Computed values

WC predicts that Ti4Si3Ge (P2/m) has a V/N of 14.7 Å³/atom.
rev-vdW-DF2 predicts that Pt5SSe8Te (P3m1) ((0001) in-plane biaxial strain of +1.5%) has a V/N of 20.8 Å³/atom.
r²SCAN gives In4GaAs2Sb3 (I-4m2) (uniaxial strain ∥ [100]: +2%) a V/N of 31.5 Å³/atom.
WC gives TiSr4Ba2O8 (I4/mmm) a V/N of 17.6 Å³/atom.
r²SCAN gives PbSn3Pd8 (Pm) (uniaxial strain ∥ [100]: -2%) a V/N of 17.1 Å³/atom.
PBEsol gives PtRh6Mg (C2/m) (under an applied pressure of 7.5 GPa) a V/N of 13.5 Å³/atom.
Experimentally, GeF4 (I-43m) has a volume of 16.50 Å³/atom (diffraction). vdW-DF2 predicts that GeF4 (Fdd2) has a V/N of 16.5 Å³/atom.
PBEsol gives Ti10Mn8FeCo (I4/mmm) a V/N of 12.6 Å³/atom.
revTPSS predicts that NbHfSr2Se6 (P4/mmm) has a V/N of 26.9 Å³/atom.
PBEsol predicts that ZnMgSrSi2 (I-4m2) has a V/N of 20.2 Å³/atom.
HSE06 predicts that Na2KCl3 (P-3m1) has a V/N of 25.4 Å³/atom.
r²SCAN predicts that MgLaYAl (P4/nmm) has a V/N of 27.5 Å³/atom.